Calculated properties

optB86b-vdW predicts that Li (Im-3m) has a cell parameter a of 3.442 Å. As measured, it has a = 3.47 Å (bcc).
RPBE gives Tl4Nb2S11 (P-1, no. 2) (remark: it relaxed far from the starting structure) a cell parameter a of 8.897 Å, a unit cell dimension b of 9.928 Å, a cell parameter along the c axis of 14.020 Å, an interaxial angle alpha of 74.46 degrees, a unit cell parameter beta of 87.58 degrees and a γ of 84.38 degrees.
r²SCAN+D3 predicts that K2ZnSn2Se6 (P4/ncc, no. 130) has a cell parameter a of 8.150 Å and a cell parameter along the c axis of 19.580 Å. In the lab, K2ZnSn2Se6 (P4/ncc) shows a = 8.151, c = 19.57 Å (293 K, diffraction).
r²SCAN0 gives Tl3VS4 (thallium vanadium sulfide) (I-43m, no. 217) a cell parameter a of 7.594 Å. In the lab, Tl3VS4 (I-43m) shows a = 7.497 Å (cubic).
B3LYP predicts that SnP2S6 (R3, no. 146) (remark: it relaxed far from the starting structure) has a cell parameter a of 6.207 Å and a cell parameter along the c axis of 32.987 Å. Measurements on it find a = 5.999, c = 19.424 Å (layered rhombohedral R3, hexagonal setting).
RPBE gives CsGeB3O7 (Pna21) a cell parameter a of 9.841 Å, a unit cell dimension b of 10.764 Å and a cell parameter along the c axis of 7.159 Å. Experiment gives it a = 9.542, b = 9.823, c = 7.009 Å (293 K, diffraction, on the paper's own axes).
r2SCAN meta-GGA gives CuSCN (Pbca) a cell parameter a of 6.581 Å, a unit cell dimension b of 10.969 Å and a cell parameter along the c axis of 7.146 Å. Measurements on CuSCN (Pbca) find a = 6.662, b = 10.994, c = 7.224 Å (diffraction, on the paper's own axes).
DFT (PBEsol) predicts that Pb2V2O5(SeO3)2 (P-1, no. 2) has a cell parameter a of 6.813 Å, a unit cell dimension b of 7.153 Å, a cell parameter along the c axis of 9.799 Å, an interaxial angle alpha of 96.85 degrees, a unit cell parameter beta of 93.19 degrees and a γ of 95.62 degrees.
r2SCAN meta-GGA predicts that Na2Ga2GeS6 (Fdd2) has a cell parameter a of 12.588 Å, a unit cell dimension b of 22.667 Å and a cell parameter along the c axis of 7.322 Å. Measurements on it find a = 12.405, b = 22.73, c = 7.274 Å (293 K, diffraction, on the paper's own axes).
r2SCAN meta-GGA predicts that Zn2Mo3O8 (P63mc, no. 186) has a cell parameter a of 5.769 Å and a cell parameter along the c axis of 9.933 Å. When it is measured, a = 5.773, c = 9.912 Å (18 K, diffraction).
rVV10 predicts that alpha-gallium(III) fluoride has a cell parameter a of 4.941 Å and a cell parameter along the c axis of 13.358 Å. In the lab, it shows a = 5, c = 12.97 Å (VF3 type).
PBE+D3 predicts that orthorhombic perovskite neodymium scandium oxide has a cell parameter a of 5.799 Å, a unit cell dimension b of 8.017 Å and a cell parameter along the c axis of 5.572 Å. Measurements on it find a = 5.777, b = 8.005, c = 5.577 Å (diffraction, on the paper's own axes).
r2SCAN meta-GGA gives B2 ScPd a cell parameter a of 3.294 Å. Experimentally, ScPd (Pm-3m) has a = 3.282 Å (CsCl type).
DFT (PBEsol) gives 1T-titanium(IV) selenide (P-3m1, no. 164) a cell parameter a of 3.471 Å and a cell parameter along the c axis of 5.965 Å. Experiment gives it a = 3.548, c = 5.988 Å (trigonal C6, 298 K).
DFT (PBEsol) gives KNb3O8 (Cmcm) a cell parameter a of 3.794 Å, a unit cell dimension b of 21.277 Å and a cell parameter along the c axis of 8.930 Å. When it is measured, a = 3.799, b = 21.16, c = 8.903 Å (diffraction, on the paper's own axes).
revPBE+D3 gives epsilon-iron monosilicide (P213, no. 198) a cell parameter a of 4.377 Å. In the lab, it shows a = 4.483 Å (B20).